Calculated properties

When CuAu-type InCuS2 (-0.8% equibiaxial strain in (001)) is calculated with hybrid DFT (HSE06), the volume is 21 Å³/atom. In experiments on unstrained InCuS2 (I-42d), the volume is 21.20 Å³/atom (diffraction).
When C20H12N4S4 [C2/c] is calculated with rVV10 (remark: doubtful: the cell isn't fully relaxed), the formation energy is 0.0 eV/atom.
We ran TM on NiLaGe [P6_3/mmc] and found that its density of states within about 0.2 eV of the Fermi level is 1.015 states/eV per atom.
When Bi2SnCaO8 [Cmm2] is calculated with DFT (r2SCAN), the volume is 14 Å³/atom.
When Al5PdY [P4/mmm] is calculated with DFT (r2SCAN), the density of states within about 0.2 eV of the Fermi level is 0.288 states/eV per atom, the shear modulus (Hill average) is 67.72 GPa, the Young's modulus (Hill average) is 164.6 GPa, the elastic constant C11 is 211.2 GPa, the elastic constant C12 is 19.54 GPa and the elastic constant C13 is 51.39 GPa.
We ran EAM (force field) on NiPt2Ta [Pmmn] and found that its bulk modulus is 204 GPa.
When HgLiFrS2 [I-4m2] (at the lattice parameters of FrLiHgSe2) is calculated with hybrid DFT (HSE06), the calculated band gap is 1.8 eV.
We ran DFT (r2SCAN) on Ta3WS6 [R3] and found that its volume is 18 Å³/atom.
We ran hybrid DFT (HSE06) on ZnSiCl6 [R-3] and found that its calculated band gap is 3.7 eV.
We ran r²SCAN+SOC on W2Zr2N3 [C2/m] (+0.8% axial strain in the [100] direction) and found that its density of states within about 0.2 eV of the Fermi level is 0.244 states/eV per atom.
We ran DFT (PBEsol) on CaSF [C2/m] (remark: doubtful) and found that its hole mass (harmonic mean over directions) is 3.579 m_e.
When Ga2In2P3Sb [Cm] is calculated with SevenNet-0 (machine-learned potential), the shear modulus (Hill average) is 19.51 GPa, the Young's modulus (Hill average) is 51.68 GPa, the Poisson's ratio (Hill average) is 0.324, the Vickers hardness (empirical estimate) is 2.946 GPa, the longitudinal speed of sound in a polycrystal is 3.979 km/s and the transverse speed of sound in a polycrystal is 2.029 km/s.
When Fr2NiF6 [Fm-3m] (-0.75% biaxial strain in the (001) plane) is calculated with hybrid DFT (HSE06), the calculated smallest direct gap is 4.574 eV and the hole mass (harmonic mean over directions) is 2.630 m_e.
We ran hybrid DFT (HSE06) on ZnSiO3 [R3c] and found that its formation energy is -2.2 eV/atom. In experiments on ZnSiO3 (phase not stated), the formation enthalpy is -1260 kJ/mol, or -2.612 eV/atom (298 K).
When SrHOCl [C2/m] is calculated with DFT (r2SCAN), the calculated band gap is 5.5 eV.
We ran DFT (PBEsol) on C11b PdTi2 (+0.5% axial strain in the [001] direction) and found that its density of states within about 0.2 eV of the Fermi level is 0.626 states/eV per atom, its mean Fermi velocity is 4.204 10⁵ m/s, its energy relative to the unstrained cell is 0.091 meV/atom and its uniaxial stress, positive in tension is 0.424 GPa.